1. Ge2Sn (space group I-4m2, no. 119): DFT-LDA V/N 26.4 Å³/atom
2. Al5P2As2Sb (space group R3m): r2SCAN-L V/N 23.0 Å³/atom
3. GeSi3 (space group P-4m2, no. 115): r2SCAN-L V/N 20.7 Å³/atom
4. Ca2Rh3Pd (space group R-3m): r2SCAN+rVV10 V/N 17.6 Å³/atom
5. CaZrB4 (space group P6/mmm, no. 191): PET-OMat-S (machine-learned potential) V/N 11.2 Å³/atom
6. Y2LuAuZn2 (space group P-3m1, no. 164): PET-OMat-S (machine-learned potential) V/N 22.5 Å³/atom
7. BeZnTe2 (space group R3m, no. 160): GGA-PBEsol V/N 25.0 Å³/atom
8. In3AlP3Sb (space group R3m, no. 160): vdW-DF2 V/N 29.3 Å³/atom
9. YAg2Si2 (space group I4/mmm, no. 139): PET-OMat-S (machine-learned potential) V/N 18.6 Å³/atom
10. TaNb2Mo3 (space group Cmmm, no. 65): PET-OMat-S (machine-learned potential) V/N 16.9 Å³/atom
11. Al3ZnP2 (space group C2/m, no. 12): PET-MAD-S 1.6 (machine-learned potential) V/N 16.6 Å³/atom
12. In4GaAs5 (space group Imm2, no. 44): GGA-PBEsol V/N 27.0 Å³/atom
13. MgTe (space group F-43m), +0.8% biaxial strain in the (001) plane: GGA-PBEsol V/N 33.5 Å³/atom [experiment: unstrained MgTe (P63mc): volume = 32.42 Å³/atom (diffraction)]
14. zircon-type LuPO4 (space group I41/amd), -1.5% uniaxial strain along [001]: PET-OMat-S (machine-learned potential) V/N 11.5 Å³/atom [experiment: unstrained LuPO4 (I41/amd): volume = 11.44 Å³/atom (298 K, diffraction)]
15. Ga2Al3Sb5 (space group R3m, no. 160): SG4 V/N 28.8 Å³/atom
16. ScPtPd2 (space group P4/mmm, no. 123), at 5 GPa: PET-OMat-S (machine-learned potential) V/N 15.6 Å³/atom
17. MgZnO2 (space group R3m, no. 160), ε_biax = +2.4% in the (10-10) plane: GGA-PBEsol V/N 12.1 Å³/atom
18. VPt5 (space group Cmmm): r²SCAN V/N 14.9 Å³/atom
19. CsKRbLaI6 (space group R3, no. 146): r²SCAN V/N 55.0 Å³/atom
20. ZnCd2Al3Bi3Te3 (space group Cm, no. 8): r²SCAN V/N 32.5 Å³/atom
21. MgPb2SSe2 (space group P3m1): B3LYP (remark: doubtful: this method may have relaxed the cell to another structure than the given one) V/N 27.5 Å³/atom
22. HfSiC2 (space group Pmc21, no. 26): GGA-PBEsol V/N 12.5 Å³/atom
23. NaAuO2 (space group C2/m, no. 12): GGA-PBEsol V/N 13.4 Å³/atom
24. AgAlSnS4 (space group I-4, no. 82): PBEsol+D3(BJ) V/N 22.0 Å³/atom
25. TiO2-II (space group Pbcn), +2.4% uniaxial strain along [010]: r2SCAN+D3(BJ)-ATM V/N 10.3 Å³/atom [experiment: unstrained TiO2 (P42/mnm): volume = 10.41 Å³/atom (diffraction)]
26. TaIr2Cu (space group I4/mmm, no. 139), ε_biax = +1.6% in the (001) plane: OFR2 V/N 14.5 Å³/atom
27. Cd6MgSe3Te4 (space group R3m): GGA-PBEsol V/N 31.3 Å³/atom
28. BaPbTi2O6 (space group P4mm, no. 99): r²SCAN V/N 12.7 Å³/atom
29. Ba2CuAl (space group R3m, no. 160): r²SCAN V/N 40.1 Å³/atom
30. K2TlVSe4 (space group I-42m), at 1.5 GPa: GGA-PBEsol V/N 27.4 Å³/atom
31. InAl3P3Sb (space group Pmm2, no. 25): PET-OMAD-S (machine-learned potential) V/N 23.6 Å³/atom
32. Cd3Zn3O2Te4 (space group Cm, no. 8): MACE-MPA-0 (machine-learned potential) V/N 26.6 Å³/atom